Calculated properties

AM05 run on CuPt-ordered InGaAs2 [R3m] finished: theoretical Eg = 0.0 eV [measured: Ga0.5In0.5As (alloy, F-43m): band gap 0.72 eV (polycrystal, 300 K, direct, n = 5e16 to 2.5e18 cm-3, photoconductivity)]
AM05 run on Rb2PbCdF6 [P4/mmm] finished: average volume per atom = 20 Å^3/atom
PET-MAD-S 1.6 (machine-learned potential) run on CoNiSi4 [C2/m], +3% strain applied along the [001] axis finished: strain energy = 7.383 meV atom⁻¹, uniaxial tensile stress (negative in compression) = 6.203 GPa
PBEsol run on TeMoO6 [P4/mmm], at a pressure of 5 GPa (remark: doubtful) finished: N(E) within ~0.2 eV of EF = 0.077 states/eV per atom
PBE run on CuZnO2 [R-3m], at a pressure of 12 GPa (remark: doubtful: it includes the strain energy of another functional's geometry) finished: enthalpy difference with respect to the Cm structure = -101.2 meV atom⁻¹
HSE06@PBE run on Li2ZrMoO6 [R-3] finished: theoretical Eg = 4.0 eV
r²SCAN+rVV10 run on PtB [P63/mmc], on the lattice of LiB finished: N(E) within ~0.2 eV of EF = 0.338 states/eV per atom, Fermi-surface average of vF = 6.791 10⁵ m/s
MACE-MPA-0 (machine-learned potential) run on anti-rutile dititanium nitride, under biaxial strain of -0.8% in the (001) plane finished: strain energy = 1.943 meV atom⁻¹, mean biaxial stress (tension positive) = -3.214 GPa
revPBE run on Mo2Re2ZnAl [Cm], under biaxial strain of +1.2% in the (100) plane finished: N(E) within ~0.2 eV of EF = 0.575 states/eV per atom
GW (G0W0@PBE) run on S [P3221], +1.5% uniaxial strain along [1-100] finished: theoretical direct band gap = 3.230 eV
PBEsol run on HgMg2S2Se [Imm2] finished: average volume per atom = 25 Å^3/atom
PBEsol run on Sr2TiPbO6 [I4/m] finished: CBM effective mass = 0.40 m0
LDA+U+SOC run on half-Heusler titanium cobalt antimonide, at a pressure of 2 GPa (remark: without LO-TO splitting) finished: ω_max(Γ) = 272 cm-1 [measured: TiCoSb (half-Heusler, F-43m) at ambient pressure: highest zone-centre phonon 264 cm⁻¹ (300 K, Raman spectroscopy)]
PBE+D3(BJ) run on InGaSe2, sheet, on the lattice of InGaS2 (remark: doubtful) finished: IP = 5.5 eV
r2SCAN run on TeSe3 [P4/mmm], -0.8% strain applied along the [001] axis finished: strain averaged over the two transverse directions = 0.134 %
PET-OMat-S (machine-learned potential) run on ordered Sc0.5In0.5N [Cm] finished: B0 = 177 GPa